First-principles data

B5NP4 in Cm, monoclinic, -3% strain along [010], no Poisson relaxation by PBEsol → electron effective mass m* 0.39 mₑ
face-centered cubic rhodium, P = 10 GPa by MEAM (force field) → average volume per atom 13 Å³/atom; vs expt.: Rh (Fm-3m) at ambient pressure: volume 13.75 Å³/atom (diffraction)
YGaSc2Al2N6 in C2, monoclinic by PBEsol → directionally averaged hole effective mass (harmonic mean) 0.644 mₑ
CuGeO2 in P4/nmm, tetragonal, P = 7.5 GPa by PBEsol+U → DOS within ~0.2 eV of E_F 0.300 states/eV per atom
TaW2ReS8 in Pmm2, orthorhombic by rev-vdW-DF2 → DOS within ~0.4 eV of E_F 0.341 states/eV per atom
TiMo5 in P4/mmm, tetragonal, ε_[100] = +1%, uniaxial by EAM (force field) → average volume per atom 16 Å³/atom
Sc2AlN3 in I4/mmm, tetragonal, +1.2% equibiaxial strain in (110) by PBE → lattice parameter along the a axis 3.133 Å, lattice parameter c 13.22 Å, ρ 4.066 g/cm³, average nearest-neighbor distance 2.124 Å, minimum first-shell distance around Al 2.106 Å, longest Al–neighbour distance in the first coordination sphere 2.237 Å
CdSn3O4, freestanding sheet by PBEsol → average nearest-neighbor distance 2.201 Å, vertical height h between the lowest and highest atoms 2.246 Å, lattice parameter along the a axis 5.547 Å, mean distance d_avg of the 4 nearest atoms from the Cd site 2.177 Å
Mn2AlO4 in Imma, orthorhombic, +1.5% biaxial strain in (001), no Poisson relaxation by PBE (remark: doubtful) → DOS within ~0.4 eV of E_F 0.345 states/eV per atom
WMo6 in Fmmm, orthorhombic, +0.75% equibiaxial strain in (001) by PET-OMat-S (machine-learned potential) → strain energy per atom 2.334 meV atom⁻¹, ⟨σ_∥⟩ (tension positive) 3.066 GPa
Pb3SeTe2 in I4/mmm by PET-OMAD-S (machine-learned potential) → formation energy from the elements -0.4 eV atom⁻¹
cubic perovskite lead hafnate by r2SCAN (remark: doubtful: it includes the strain energy of another functional's geometry) → formation energy from the elements -2.8 eV atom⁻¹
A15 vanadium-gallium by PBE → DOS within ~0.2 eV of E_F 1.803 states/eV per atom
NaSn2As2 in R-3m, rhombohedral, -0.75% equibiaxial strain in (0001) by PET-OMAD-S (machine-learned potential) → strain energy per atom 0.791 meV atom⁻¹, ⟨σ_∥⟩ (tension positive) -0.689 GPa
Ba2LaAg3O6 in P4/mmm by PW91 (remark: doubtful: it includes the strain energy of another functional's geometry) → formation energy from the elements -1.7 eV atom⁻¹
CoNiF4 in Cmmm, orthorhombic, +3.6% equibiaxial strain in (001) by PBE → lattice parameter along the a axis 6.928 Å, b-axis lattice constant 6.934 Å, lattice parameter c 3.057 Å, ρ 4.379 g/cm³, average nearest-neighbor distance 2.050 Å, minimum first-shell distance around Ni 2.042 Å
LiPb2O6I in Fm-3m, cubic by MACE-MPA-0 (machine-learned potential) → polycrystalline shear modulus in the Voigt-Reuss-Hill approximation 22.38 GPa, aggregate Young's modulus Y (VRH) 61.75 GPa, C11 113.2 GPa, C12 71.48 GPa, C44 23.45 GPa, ν_H 0.380
InGa2AlO6 in R3, -3% uniaxial strain along [11-20] by PBE → electron effective mass m* 0.25 mₑ
strontium stannate in Pm-3m, cubic, same cell size and shape as BaSnO3 by MACE-MPA-0 (machine-learned potential) → polycrystalline shear modulus in the Voigt-Reuss-Hill approximation 76.35 GPa, aggregate Young's modulus Y (VRH) 184.7 GPa, C11 212.1 GPa, C12 53.04 GPa, C44 74.31 GPa, ν_H 0.210
tetragonal germanium dioxide, ε_[001] = -1%, uniaxial by PBEsol → mean strain normal to the load axis 0.365 %
SnSi2 in I4/mmm, tetragonal by r2SCAN (remark: doubtful: it includes the strain energy of another functional's geometry) → structural energy difference relative to the I-4m2 form 430.7 meV atom⁻¹
ordered Ga0.5Al0.5N in Cm, monoclinic, -3.6% biaxial strain in (100), no Poisson relaxation by GLLB-SC → directionally averaged hole effective mass (harmonic mean) 0.651 mₑ
InTeI, freestanding sheet, uniaxial ε = +3% along the shortest lattice translation by HSE06@PBE → ionization potential 6.7 eV
cubic BAs in F-43m, -0.5% biaxial strain in the (001) plane by GFN1-xTB (tight binding) → calculated E_g^dir 3.475 eV; vs expt.: unstrained BAs (F-43m): smallest direct gap 4.12 eV (298 K, ellipsometry)